Calculated properties

PBEsol run on LiCu2Al2 (P4/nmm) finished: volume = 15.6 A^3/atom
PBE+D3(BJ) run on NbSTe (P-6m2) finished: density ρ = 6.546 g/cm³, average distance from each atom to its closest neighbor = 2.634 Å, unit-cell edge length a = 3.387 Å, unit cell dimension c = 12.90 Å, average nearest-neighbor distance at the 6-coordinate Nb site = 2.634 Å
HSE06@PBE run on InGa5Al2Se8 (P3m1), +3% biaxial strain in the (0001) plane finished: calculated energy gap = 0.91 eV
PBE+D3(BJ) run on GaS (P-6m2, hexagonal), (0001)-plane biaxial strain: +1.5% finished: volume = 21.8 A^3/atom [experimental value: unstrained GaS (P63/mmc): volume = 21.57 Å³/atom (diffraction)]
rSCAN run on KMgSb (P4/nmm, tetragonal), -4.5% (001) biaxial strain, out-of-plane dimension fixed finished: strain energy = 29.90 meV per atom, mean in-plane stress (negative in compression) = -3.655 GPa
PBEsol run on TiTa2NbO8 (Immm, orthorhombic), under an applied pressure of 6 GPa finished: N(E) within ~0.4 eV of E_F = 0.506 states/eV per atom
GW (G₀W₀@PBEsol) run on InAl2PAs2 (I-4m2) finished: calculated smallest direct gap = 1.902 eV
PBE run on Ge5Si6C5 (Cm, monoclinic), under an applied pressure of 4 GPa finished: calculated energy gap = 0.00 eV
PBEsol run on CaF2 (Fm-3m, cubic), +1% (001) biaxial strain, out-of-plane dimension fixed finished: CBM effective mass = 0.54 m_0
revPBE+D3(BJ)+SOC run on AgHgN (P-6m2, hexagonal) finished: calculated energy gap = 0.00 eV
mBJ run on ZnSiN2 (R3m, rhombohedral) finished: calculated smallest direct gap = 1.179 eV
MACE-MPA-0 (machine-learned potential) run on CaCN2 (R-3m) finished: minimum optical phonon frequency ω_min at the Γ point (imaginary modes negative) = 232.3 cm⁻¹
r2SCAN run on beta-Sn3N4 finished: CBM effective mass = 0.11 m_0
PBE run on Si7C (P-43m, cubic), under uniaxial strain of +2% in the [001] direction finished: volume = 17.7 A^3/atom
HSE06@PBE run on ordered ZnSe0.5Te0.5 (P3m1, trigonal), under +3% shear between [11-20] and [1-100] finished: calculated smallest direct gap = 1.124 eV [experimental value: unstrained ZnSe0.5Te0.5 (alloy, F-43m): band gap = 2.3 eV]
PBE run on W finished: volume = 16.2 A^3/atom [experimental value: volume = 15.85 Å³/atom (diffraction)]
PW91 run on KAuBrI (R3m, rhombohedral), under an applied pressure of 1.5 GPa (remark: doubtful: the gap is so narrow that the bands may be crossed or inverted) finished: calculated smallest direct gap = 0.111 eV
PBE run on Cs2O (R-3m, rhombohedral) finished: volume = 39.1 A^3/atom [experimental value: volume = 33.10 Å³/atom (diffraction)]
AM05 run on Ge2GaSbTe5 (Cm, monoclinic) (remark: doubtful: it includes the strain energy of another functional's geometry) finished: heat of formation = -0.07 eV per atom
PBE run on W2Ta (Fmmm) finished: N(E) within ~0.2 eV of E_F = 0.463 states/eV per atom, average v_F = 7.434 10⁵ m/s
PET-MAD-S 1.6 (machine-learned potential) run on cubic CsSnI3 (Pm-3m, cubic) finished: volume = 48.2 A^3/atom [experimental value: CsSnI3 (Pnma): volume = 43.59 Å³/atom (300 K, diffraction)]
r2SCAN run on VSnS4 (Cmmm, orthorhombic), under an applied pressure of 3 GPa finished: N(E) within ~0.2 eV of E_F = 0.255 states/eV per atom, DOS spin polarization near E_F = 68.03 %, max. atomic spin moment m_s = 1.281 μ_B
GFN1-xTB (tight binding) run on ZnGa6SiN8 (Pm, monoclinic) (remark: without LO-TO splitting) finished: highest Γ-point phonon frequency = 788 cm⁻¹
MACE-MPA-0 (machine-learned potential) run on MgZnSn2Sb4 (I-4) finished: volume = 33.8 A^3/atom
PBEsol run on Ru2CoNi2Si10 (R3m, rhombohedral), under an applied pressure of 8 GPa finished: volume = 13.0 A^3/atom
MACE-MPA-0 (machine-learned potential) run on LuNbO4 (P-4m2) finished: volume = 11.3 A^3/atom
r2SCAN run on ordered SrHf0.5Ti0.5O3 (Pmm2, orthorhombic), +3% (010) biaxial strain, out-of-plane dimension fixed (remark: doubtful) finished: CBM effective mass = 1.75 m_0
PBE run on Li2SrNb2O7 (I4/mmm, tetragonal), (001)-plane biaxial strain: -1% finished: perpendicular strain ε_⊥ along the (001) normal = 1.334 %
PBE run on Sr2BiNbO6 (I4/m, tetragonal) finished: volume = 15.1 A^3/atom
MACE-MPA-0+D3(BJ) (machine-learned potential) run on GaAlO3 (Cm, monoclinic) finished: heat of formation = -2.65 eV per atom
LDA run on TiCoSi (Pnma, orthorhombic), under uniaxial strain of -3% in the [010] direction finished: strain energy = 6.851 meV per atom, uniaxial stress (tension positive) = -5.827 GPa
HSE06@PBE run on GeTe, sheet, +3% biaxial strain in its plane finished: calculated energy gap = 1.22 eV